DFT results

Experimentally, BaMnGe (P4/nmm) has a volume of 26.93 Å³/atom (diffraction). When BaMnGe (space group P4/nmm, tetragonal) is calculated with SevenNet-l3i5 (machine-learned potential) (remark: doubtful: it relaxed to a cell whose proportions differ from the given one's by over 8%), the volume is 30.1 Å³ per atom.
When Ca2Bi3 (space group C2/m, monoclinic) is calculated with GGA-PBEsol, the volume is 31.3 Å³ per atom.
We ran HSE12s on NbRu2In (space group I4/mmm, tetragonal) and found that its volume is 15.6 Å³ per atom.
We ran Tersoff (force field) on Ge3Si (space group P-4m2) (at 4 GPa) and found that its volume is 21.0 Å³ per atom.
We ran vdW-DF2 on Ag2HgSnS4 (space group I-42m, tetragonal) (-0.5% uniaxial strain along [001]) and found that its volume is 27.8 Å³ per atom.
In experiments on unstrained Bi (R-3m), the volume is 35.38 Å³/atom (diffraction). When rhombohedral Bi (-0.8% biaxial strain in the (11-20) plane) is calculated with mBEEF, the volume is 34.4 Å³ per atom.
Experiment gives AgNO3 (Pbca) a volume of 12.97 Å³/atom (diffraction). We ran MS0 on AgNO3 (space group R3c, rhombohedral) and found that its volume is 13.4 Å³ per atom.
As measured, unstrained Ni3Sn (Pm-3m) has a volume of 13.03 Å³/atom (diffraction). We ran HSE on L12 Ni3Sn (-0.8% uniaxial strain along [001]) and found that its volume is 12.5 Å³ per atom.